* Ni-Ag compound NiAg3 in Pmmm: MACE-MPA-0 (machine-learned potential) (remark: doubtful: it relaxed to a cell whose proportions differ from the given one's by over 8%) lowest optical phonon frequency at Γ (imaginary shown as negative) 75.91 cm⁻¹
* GaSbO4 in P2/c: AK13 mean clamped-ion dielectric constant 3.979, polarization-averaged long-wavelength refractive index 1.995
* SO3 in P21/c: rVV10 lowest optical phonon frequency at Γ (imaginary shown as negative) 47.24 cm⁻¹
* bismuth nitride (BiN) in C2/m: rev-vdW-DF2 volume 35.2 Å3/atom
* Th2N2Se in P-3m1: DFT (PBEsol) volume 19.7 Å3/atom
* Ba-Cu-Zn-Sn compound BaCuZnSn in R3m: SevenNet-0 (machine-learned potential) volume 26.1 Å3/atom
* ZnMg4S3Se2 in R3m: DFT (PBEsol) m_e* 0.19 m0
* copper lead telluride (Cu2PbTe3) in Imm2: r2SCAN meta-GGA electronic density of states near the Fermi level (within about 0.2 eV) 0.535 states/eV per atom
* cadmium mercury zinc selenide (Cd2HgZn2Se5) in R3m, at the lattice parameters of Cd2HgZn2S5: DD-r2SCANH computed minimum direct band gap 1.619 eV
* Hg7S2Se3Te2 in R3m: HSE12s computed E_gap 0.00 eV
* ordered GaTe0.5S0.5 in P63mc: r2SCAN+D3(BJ) volume 25.9 Å3/atom
* Sr-Ba-Al compound Sr2BaAl in P4mm: r2SCAN meta-GGA (remark: without LO-TO splitting) top zone-centre optical mode 174 cm⁻¹
* lutetium cobalt oxide (Lu6CoO12) in R-3: DFT (PBEsol) electronic density of states near the Fermi level (within about 0.4 eV) 0.581 states/eV per atom, spin polarisation near the Fermi level -43.41 %, shear modulus (VRH average) 65.68 GPa, VRH Young's modulus 174.3 GPa, C11 260.5 GPa, C12 146.9 GPa
* NbTiCN in P21/m: PET-OMat-S (machine-learned potential) volume 10.6 Å3/atom
* Na2PbCdCl6 in R3: DFT (PBEsol) heat of formation -1.43 eV/atom
* ordered ZnS0.5Te0.5 in P3m1, -1.2% (11-20) biaxial strain: HISS computed minimum direct band gap 1.558 eV, energy difference ΔE with respect to the unstrained lattice 2.559 meV atom⁻¹, average of the two in-plane principal stresses (tension taken as positive) -1.437 GPa
* ZrGeO4 in Cmmm: HSE06 hybrid DFT volume 11.1 Å3/atom [observed: ZrGeO4 (I41/a): volume 10.41 Å³/atom (diffraction)]
* SrTe in F-43m: G0W0+BSE E_b (lowest direct exciton) 0.744 eV, optical gap (lowest bright exciton) 3.937 eV, refractive index n at 589 nm with electron-hole interaction 2.154 [observed: SrTe (Fm-3m): refractive index 2.41 (at 589 nm)]
* ordered SnS1.5Te0.5 in P-3m1, +1% (0001) biaxial strain: r2SCAN+D3(BJ) computed minimum direct band gap 0.883 eV
* B1 MgSe, -4.5% axial strain along [111] at fixed cross-section: OFR2 energy difference ΔE with respect to the unstrained lattice 17.55 meV atom⁻¹, uniaxial normal stress (compression negative) -6.365 GPa
* HgBe3S2Te2 in P3m1: HSE06 hybrid DFT volume 23.9 Å3/atom
* CuC2N2S2 in P-1: HISS (remark: not the ground state) magnetization M 0.14 μB/atom
* magnesium sulfide (MgS) in P63mc: evGW@r2SCAN computed minimum direct band gap 5.842 eV
* Al5PAsSb3 in Imm2: DFT (PBEsol) (remark: without LO-TO splitting) top zone-centre optical mode 385 cm⁻¹